orthorhombic Co1 Mn2 Ni1 P2 [Pmn21, No. 31], +4.5% biaxial strain in the (001) plane by DFT (PBEsol) → lattice constant a 3.566 Å, lattice constant b 6.035 Å, lattice constant c 6.425 Å, density 6.953 g/cm³, mean distance to the nearest neighbour 2.215 Å, shortest distance from Co to its first shell of neighbours 2.149 Å
cubic Co1 Cr1 Ga1 Ru1 [P-43m, No. 215] by DFT (PBE) → lattice constant a 5.871 Å
tetragonal Al1 Cd1 Zn1 [P4mm, No. 99] by DFT (PBEsol) → lattice constant a 2.912 Å, lattice constant c 6.398 Å, density 6.269 g/cm³, mean distance to the nearest neighbour 2.676 Å, shortest distance from Zn to its first shell of neighbours 2.701 Å, longest distance from Zn to its first shell of neighbours 2.912 Å
monoclinic Ge1 O7 Si1 Y2 [Cm, No. 8], -1.5% uniaxial strain along [001] by DFT (PBE) → lattice constant a 7.006 Å, lattice constant b 9.210 Å, lattice constant c 4.820 Å, density 4.265 g/cm³, mean distance to the nearest neighbour 1.794 Å, shortest distance from Si to its first shell of neighbours 1.644 Å
monoclinic Ge1 Mg2 O6 Si1 [Cc, No. 9], +1.2% uniaxial strain along [010] by r2SCAN meta-GGA → lattice constant a 10.24 Å, lattice constant b 8.930 Å, lattice constant c 5.372 Å, density 3.591 g/cm³, mean distance to the nearest neighbour 1.741 Å, shortest distance from Si to its first shell of neighbours 1.609 Å
trigonal C4 Ge1 Si4 Sn1 [P3m1, No. 156], at 2 GPa by rev-vdW-DF2 → lattice constant a 3.080 Å, lattice constant c 15.91 Å, density 4.470 g/cm³, mean distance to the nearest neighbour 1.979 Å, shortest distance from Ge to its first shell of neighbours 2.491 Å, longest distance from Ge to its first shell of neighbours 2.491 Å
SrZn2Sb2 [P-3m1] by r2SCAN meta-GGA → lattice constant a 4.514 Å, lattice constant c 7.737 Å, density 5.617 g/cm³, mean distance to the nearest neighbour 2.837 Å; vs experiment: a = 4.503, c = 7.721 Å (polycrystal)
φ-AgIn2, -0.8% biaxial strain in the (001) plane by r2SCAN meta-GGA (remark: doubtful: the k-mesh, or the interpolation on it, may be too coarse) → lattice constant a 6.803 Å, lattice constant c 5.781 Å, shortest distance from Ag to its first shell of neighbours 2.891 Å, longest distance from Ag to its first shell of neighbours 2.949 Å, strain normal to the (001) plane 0.668 %; vs experiment: unstrained AgIn2 (CuAl2 type, I4/mcm): a = 6.883, c = 5.615 Å
trigonal Al3 Ga2 In1 N6 [P3m1, No. 156] by DFT (PBEsol) → lattice constant a 3.200 Å, lattice constant c 15.63 Å, density 5.021 g/cm³, mean distance to the nearest neighbour 1.926 Å, shortest distance from Ga to its first shell of neighbours 1.927 Å, longest distance from Ga to its first shell of neighbours 1.961 Å
orthorhombic Co3 Mg1 Ni3 Sn6 [Cmm2, No. 35] by DFT (PBEsol) → lattice constant a 5.296 Å, lattice constant b 9.160 Å, lattice constant c 8.448 Å, density 8.829 g/cm³, mean distance to the nearest neighbour 2.632 Å, shortest distance from Ni to its first shell of neighbours 2.592 Å
Cd3Zn5S5Se3 [Cm] by DFT (PBE) → lattice constant a 27.47 Å, lattice constant b 4.022 Å, lattice constant c 7.042 Å, density 4.678 g/cm³, mean distance to the nearest neighbour 2.428 Å, β of the conventional cell 104.4 °
rhombohedral Cd1 Pb1 S1 Se1 [R3m, No. 160], +2% uniaxial strain along [0001] by DFT (PBEsol) → lattice constant a 4.044 Å, lattice constant c 20.33 Å, density 7.448 g/cm³, mean distance to the nearest neighbour 2.817 Å, shortest distance from Se to its first shell of neighbours 2.847 Å, longest distance from Se to its first shell of neighbours 3.011 Å
face-centered cubic platinum by DFT (PBE) → lattice constant a 3.968 Å, density 20.75 g/cm³, mean distance to the nearest neighbour 2.806 Å; vs experiment: a = 3.923 Å (cubic, 300 K), density = 21.5 g/cm³ (fc cubic, 293 K)
RbGeVO4 [Pna21] by PBE+U → lattice constant a 9.053 Å, lattice constant b 9.721 Å, lattice constant c 5.755 Å
monoclinic Ge3 S1 Se3 Sn1 [Pm, No. 6], at 2 GPa by rev-vdW-DF2 → lattice constant a 4.289 Å, lattice constant b 3.878 Å, lattice constant c 10.85 Å, density 5.573 g/cm³, mean distance to the nearest neighbour 2.550 Å, shortest distance from Ge to its first shell of neighbours 2.398 Å
MnS2 [Fd-3m], no spin by DFT (PBEsol) → lattice constant a 8.917 Å, density 4.461 g/cm³, mean distance to the nearest neighbour 2.252 Å; vs experiment: MnS2 (hauerite, Pa-3): density = 3.5 g/cm³ (specific gravity of mineral)